Crystal; Symmetry; System; Method; Remark; Result; experiment
Au2Ag; P63/mmc; on the lattice of Au2In; PBEsol; -; "average nearest-neighbor distance 2.777 Å; ⟨d⟩ from the Ag site to its 11 NNs 2.950 Å"; -
polarite (BiPd); -; -; PBEsol; -; distance from Bi to its farthest first-shell neighbor 3.275 Å; -
W₃VS₅Se₃; P3m1; -; rev-vdW-DF2; -; average volume per atom 18.7 A^3/atom; -
GaSr₂VO₆; P4/mmm; -; PET-MAD-S 1.6 (machine-learned potential); -; "C44 116.0 GPa; Voigt-Reuss-Hill Poisson ratio ν_VRH 0.239; longitudinal wave velocity of the polycrystalline aggregate 7.469 km s⁻¹; polycrystalline transverse sound velocity 4.376 km s⁻¹; Debye temperature from elastic constants 640.1 K"; -
In; Im-3m; -; PBE; -; "mean density of states in a window of roughly ±0.2 eV centred on EF 0.473 states/eV per atom; C11 33.82 GPa; C12 34.29 GPa; C44 9.67 GPa"; -
CrNbMo₂C₂; P3m1; -; PBEsol; -; average volume per atom 12.0 A^3/atom; -
Cu₂AlGaS₄; I-4; -; PBE+D3; -; average electron effective mass 0.18 mₑ; -
Ru₂NiAg; R-3m; on the lattice of Ru2NiCu; PBEsol; -; "basal-plane ρλ 4.711 10⁻¹⁶ Ω m²; ρλ figure of merit for c-axis transport 8.295 10⁻¹⁶ Ω m²"; -
LaSnAlTiO₆; F-43m; +2% uniaxial strain along [111]; SCAN; -; average electron effective mass 1.58 mₑ; -
cuprite (copper(I) oxide); -; -1.2% biaxial strain in the (001) plane; PET-OMAD-S (machine-learned potential); -; average volume per atom 12.6 A^3/atom; unstrained Cu2O (Pn-3m): volume 12.96 Å³/atom (diffraction)
Ca₃Cu₂O₄Cl₂; I4/mmm; +1% biaxial strain in the (001) plane, other dimensions held; TPSS; doubtful; mean density of states in a window of roughly ±0.4 eV centred on EF 0.151 states/eV per atom; -
cubic KCdF3; Pm-3m; -; RPBE; doubtful; mh* (harmonic average over directions) 1.176 mₑ; -
Co₄B₃; C2/c; -0.5% uniaxial strain along [100]; PBEsol; -; "mean density of states in a window of roughly ±0.4 eV centred on EF 0.918 states/eV per atom; spin polarization near the Fermi level -18.59 %; largest local spin magnetic moment μ_spin 0.242 μB; strain energy Es 0.201 meV/atom; σ_uniaxial (tensile > 0) -1.761 GPa"; -
LaAgZn; P-6m2; -1% uniaxial strain along [11-20]; RPBE; -; theoretical VBM–CBM gap 0.00 eV; -
RuRhPtNi; Pmmm; -; SevenNet-0 (machine-learned potential); -; average volume per atom 13.7 A^3/atom; -
FeCoNi₆; R-3m; -; PBEsol; -; E_f 0.08 eV/atom; -